Task: estimate the r2SCAN result for AlBaSi (P-6m2).
Answer: volume 28 Å³/atom

Task: estimate the PBEsol result for antifluorite Li2Te (Fm-3m) (+2.4% uniaxial strain along [111]).
Answer: volume 23 Å³/atom
When unstrained Li2Te (Fm-3m) is measured, the volume is 22.93 Å³/atom (diffraction).

Task: estimate the PBEsol result for aluminium arsenide (-1.2% uniaxial strain along [110]).
Answer: volume 23 Å³/atom
When unstrained AlAs (F-43m) is measured, the volume is 22.67 Å³/atom (diffraction).

Task: estimate the rev-vdW-DF2 result for TaRuRhAl (P4mm).
Answer: volume 15 Å³/atom

Q: What does optB88-vdW give for hcp Re (P63/mmc) (at 5 GPa)?
A: The volume is 15 Å³/atom.
Measurements on Re (P63/mmc) at ambient pressure find a volume of 14.71 Å³/atom (diffraction).

Q: What does PET-OMat-S (machine-learned potential) give for AlInN3Sc (P3m1) (+2% uniaxial strain along [0001])?
A: The volume is 11 Å³/atom.

Task: estimate the PBE+SOC result for zinc-blende GaSb (F-43m) (-1% biaxial strain in the (001) plane).
Answer: volume 30 Å³/atom

Task: estimate the PET-OMAD-S (machine-learned potential) result for half-Heusler MgNiSb (F-43m).
Answer: volume 18 Å³/atom